Computed values

When hexagonal LaPd₅ in P6/mmm is calculated with PET-OMAD-S (machine-learned potential) (remark: without LO-TO splitting), the highest zone-center phonon is 256 cm⁻¹.
Measurements on CsSnI3 (Pnma) find a volume of 43.59 Å³/atom (300 K, diffraction). When cubic CsSnI₃ is calculated with DFT-PBEsol, the volume is 46.8 Å³ per atom.
We ran DFT-PBE on Heusler LuCu2In in Fm-3m (at 5 GPa) (remark: without LO-TO splitting) and found that its highest zone-center phonon is 169 cm⁻¹.
When SnZn3Te4 in P4/mmm is calculated with DFT-PBE, the volume is 26.3 Å³ per atom.
We ran DFT-PBEsol on orthorhombic Ir₂PtNi in Pmmm and found that its formation energy is 0.08 eV per atom.
We ran DFT-PBEsol on cubic Li₂InBi in Fm3̄m (pressurized to 2 GPa) and found that its lattice constant a is 6.867 Å, its density is 6.927 g/cm³, its mean distance to the nearest neighbour is 2.973 Å and its mean distance from the Bi site to its 8 nearest neighbours is 2.973 Å.
When rhombohedral ordered ZnGa₀.₅Al₁.₅O₄ in R3̄m is calculated with DFT-PBE, the calculated band gap is 3.62 eV.
Measurements on MgTiO3 (R-3) find a band gap of 3.7 eV (geikielite). When geikielite (MgTiO₃) is calculated with DFT-r2SCAN, the calculated smallest direct gap is 4.040 eV.
We ran GFN1-xTB (tight binding) on SnGe3 in P63mc (-0.5% biaxial strain in the (0001) plane) and found that its volume is 26.0 Å³ per atom.
When rhombohedral Ag₂SnWO₆ in R3̄ is calculated with PET-OMat-S (machine-learned potential) (remark: without LO-TO splitting), the highest zone-center phonon is 817 cm⁻¹.
We ran DFT-PBE on tetragonal SrHfSb₂Se₂ in P4mm (lattice parameters set to SrHfSb₂Te₂ values) (remark: without LO-TO splitting) and found that its highest zone-center phonon is 162 cm⁻¹.
We ran PET-OMat-S (machine-learned potential) on rhombohedral Ga₃Al₂Sb₃Bi₂ in R3m (under biaxial strain of +1% in the (0001) plane) and found that its energy relative to the unstrained cell is 1.807 meV/atom and its mean in-plane stress, positive in tension is 0.906 GPa.
In experiments on Ga0.25Al0.75N (alloy, P63mc), the band gap is 5.2 eV (film, doped, 295 K, photoluminescence). We ran HSE06@PBE on monoclinic ordered Ga₀.₂₅Al₀.₇₅N in Cm (under biaxial strain of -2.25% in the (001) plane) and found that its calculated band gap is 5.05 eV.
We ran DFT (LDA) on orthorhombic GaB₂N₂P in Amm2 and found that its electron effective mass is 0.34 electron masses.
When trigonal CaV₂As₂ in P3̄m1 (under biaxial strain of +0.75% in the (0001) plane) is calculated with rSCAN, the density of states within about 0.2 eV of the Fermi level is 0.441 states/eV per atom.
When hexagonal ordered Ge₁.₅Si₁.₅N₄ in P6̄ (under biaxial strain of -0.75% in the (0001) plane) is calculated with DFT-PBE, the lattice constant a is 7.827 Å, the lattice constant c is 3.024 Å, the density is 4.287 g/cm³, the mean distance to the nearest neighbour is 1.769 Å, the shortest distance from N to its first shell of neighbours is 1.735 Å and the longest distance from N to its first shell of neighbours is 1.860 Å.
When Ta3WSe8 in Imm2 is calculated with PBE+D3(BJ) (remark: doubtful), the density of states within about 0.4 eV of the Fermi level is 0.559 states/eV per atom.
We ran DFT-PBEsol on orthorhombic CdTiH₃F₃ in Pmmm (uniaxial strain ε = +1.2% along [010]) and found that its volume is 15.2 Å³ per atom.
We ran PBE0 on Hg3SSe2 in I-4m2 (on the lattice of Cd3SSe2) (remark: doubtful: the run may have ended in a false, metastable or unconverged electronic or spin state) and found that its calculated smallest direct gap is 0.289 eV.
We ran DFT-PBEsol on KRbMn2F6 in Fm-3m and found that its volume is 14.7 Å³ per atom.
When CsK in Pm-3m is calculated with DFT-r2SCAN, the lattice constant a is 5.814 Å, the density is 1.453 g/cm³, the mean distance to the nearest neighbour is 5.035 Å, the shortest distance from Cs to its first shell of neighbours is 5.035 Å and the longest distance from Cs to its first shell of neighbours is 5.035 Å.
When Fe2Ru3Ni3 in Pmmm (-1.2% uniaxial strain along [010]) is calculated with DFT-PBEsol, the volume is 11.7 Å³ per atom.
When GeBi3SbTe7 in P3m1 (-3% biaxial strain in the (0001) plane) is calculated with rev-vdW-DF2, the strain normal to the (0001) plane is 3.375 %.
When a 2D sheet of GeSSe (biaxial strain ε_∥ = +3%) is calculated with PW91 (remark: doubtful), the electron affinity is 6.15 eV.